{"formula": "alpha-NaAlO2", "sg": "R-3m", "case": "+2.4% biaxial strain in the (0001) plane, other dimensions held", "xc": "PBE+D3", "effective mass of electrons [m_e]": 0.37}
{"formula": "Zn2SnPAs", "sg": "No. 99", "xc": "PBE", "cell volume per atom [Å³ per atom]": 23.1}
{"formula": "nevskite (bismuth monoselenide)", "xc": "PET-OMat-S+D3(BJ) (machine-learned potential)", "cell volume per atom [Å³ per atom]": 29.2, "experiment": "BiSe (Fm-3m): volume 26.87 Å³/atom (diffraction)"}
{"formula": "Zn6S3SeTe2", "sg": "No. 156", "case": "-0.8% (0001) biaxial strain", "xc": "PBEsol", "remark": "doubtful: the gap is so narrow that the bands may be inverted", "effective mass of electrons [m_e]": 0.11}
{"formula": "Al2PAs", "sg": "Cm", "case": "-0.8% biaxial strain in the (001) plane", "xc": "GFN1-xTB (tight binding)", "cell volume per atom [Å³ per atom]": 21.2}
{"formula": "GeSn2", "sg": "P-3m1", "xc": "PBE", "electronic DOS in a window of about ±0.2 eV centered on the Fermi energy [states/eV per atom]": 0.105}
{"formula": "Ba2HfS4 (barium hafnium sulfide)", "sg": "No. 139", "xc": "PET-MAD-S 1.6 (machine-learned potential)", "cell volume per atom [Å³ per atom]": 27.6}
{"formula": "Cr3InO4Cl4", "case": "sheet, -1.5% equibiaxial in-plane strain", "xc": "PET-OMat-S (machine-learned potential)", "E_strain [meV/atom]": 4.809, "average in-plane stress (tensile positive) [N/m]": -2.373}
{"formula": "In2S3 (indium(III) sulfide)", "sg": "No. 167", "xc": "PBE", "calculated E_g^dir [eV]": 0.780, "experiment": "In2S3 (β, I41/amd): smallest direct gap 2.03 eV (300 K, optical)"}
{"formula": "Sc4C3N", "sg": "No. 221", "xc": "MACE-MPA-0 (machine-learned potential)", "remark": "without LO-TO splitting", "top zone-centre optical mode [cm-1]": 503}
{"formula": "Cu-Au-Al compound Cu2AuAl", "sg": "No. 216", "case": "using the Cu2AuSn cell parameters", "xc": "PET-MAD-S 1.6 (machine-learned potential)", "minimum optical phonon frequency ω_min at the Γ point (imaginary modes negative) [cm-1]": 47.30}
{"formula": "ZrPtS4 (zirconium platinum sulfide)", "sg": "No. 13", "xc": "HSE06@PBE", "calculated bandgap energy [eV]": 1.59}
{"formula": "In2GaAl2P5 (indium gallium aluminum phosphide)", "sg": "No. 44", "xc": "LDA", "cell volume per atom [Å³ per atom]": 21.7}
{"formula": "SiO2 (silica)", "sg": "No. 141", "xc": "PBE", "minimum optical phonon frequency ω_min at the Γ point (imaginary modes negative) [cm-1]": 335.4}
{"formula": "Na3MnCPO7", "sg": "P21/m", "case": "+2% uniaxial strain along [001]", "xc": "PBEsol", "magnetic moment [Bohr magnetons per atom]": 0.38}
{"formula": "Ga2AsSb", "sg": "No. 25", "case": "+1.2% (100) biaxial strain", "xc": "PBE", "cell volume per atom [Å³ per atom]": 27.3}
{"formula": "MgCuP (magnesium copper phosphide)", "sg": "No. 62", "xc": "HSE06", "calculated E_g^dir [eV]": 1.447}
{"formula": "VSeO5", "sg": "No. 62", "case": "using the SnSeO5 cell parameters", "xc": "PBE", "highest spin magnetic moment among all atomic sites [μB]": 0.827}
{"formula": "HfMoN2 (hafnium molybdenum nitride)", "sg": "No. 187", "xc": "r2SCAN", "remark": "doubtful: the average over energy may be far from the value at the Fermi level itself, and can even change the other way", "electronic DOS in a window of about ±0.2 eV centered on the Fermi energy [states/eV per atom]": 0.592}
{"formula": "GeWO5", "sg": "No. 107", "xc": "PBE", "calculated bandgap energy [eV]": 1.81}
{"formula": "ZrGeO4 (zirconium germanate)", "sg": "No. 65", "xc": "SevenNet-l3i5+D3(BJ) (machine-learned potential)", "cell volume per atom [Å³ per atom]": 11.4, "experiment": "ZrGeO4 (I41/a): volume 10.41 Å³/atom (diffraction)"}
{"formula": "Mg2HgZn2Te5 (magnesium mercury zinc telluride)", "sg": "No. 160", "case": "R3m-ordered, unlike-pair fraction 25%", "xc": "SevenNet-l3i5 (machine-learned potential)", "energy relative to the R3m ordering with 0% unlike pairs [meV/atom]": -0.188}
{"formula": "BaHfN2 (barium hafnium nitride)", "sg": "No. 160", "xc": "PBEsol", "calculated density [g/cm^3]": 7.370, "average distance from each atom to its closest neighbor [Å]": 2.130, "lattice parameter along the a axis [Å]": 3.635, "lattice constant c [Å]": 20.31, "N-site bond distance averaged over the first neighbor shell [Å]": 2.109}
{"formula": "YRbOSe", "sg": "No. 25", "xc": "PBEsol", "ΔE_f [eV per atom]": -1.97}